HSE06 run on Cs₄AuH₃ (Im3̄m) finished: calculated VBM–CBM gap = 2.15 eV
HSE06 run on ZnNiF₆ (P4₂nm) finished: calculated VBM–CBM gap = 3.60 eV
HSE06 run on ThSnI₆ (P3̄1c) finished: calculated VBM–CBM gap = 3.32 eV
evGW0 run on K₂MgCl₄ (I4/mmm) finished: calculated VBM–CBM gap = 8.59 eV
vdW-DF3-opt2 run on YGaCl (P3̄m1) finished: calculated VBM–CBM gap = 0.00 eV
HSE06 run on K₃ScV₂O₈ (P3̄m1) finished: calculated VBM–CBM gap = 4.71 eV
r²SCAN+rVV10 run on Na₃TbCl₆ (P3̄c1) (remark: 4f levels left out) finished: calculated VBM–CBM gap = 5.84 eV
HSE06 run on Li2BaTiS4 (I-42m) finished: calculated VBM–CBM gap = 3.15 eV
PBE run on ThMgSb (I4/mmm) finished: calculated VBM–CBM gap = 0.00 eV
r²SCAN+rVV10 run on calcium hafnium sulfide (Pnma) finished: calculated VBM–CBM gap = 1.80 eV
r²SCAN+rVV10 run on CdTh(AsO₄)₂ (I4̄m2) finished: calculated VBM–CBM gap = 3.94 eV
HSE06 run on Cs₃Sc₂Br₉ (P6₃/mmc) finished: calculated VBM–CBM gap = 4.16 eV
r²SCAN+rVV10 run on Zr₁₂P₁₃Se₁₁ (Pmm2) finished: calculated VBM–CBM gap = 0.00 eV
r2SCAN run on Li₆SnGe₂O₉ (C2) finished: calculated VBM–CBM gap = 4.76 eV
r²SCAN+rVV10 run on HfSnS₃ (Pnma) finished: calculated VBM–CBM gap = 1.26 eV
an optimally tuned hybrid with spin-orbit coupling run on α-BiBO finished: calculated VBM–CBM gap = 5.97 eV [expt.: band gap = 4.55 eV (single crystal)]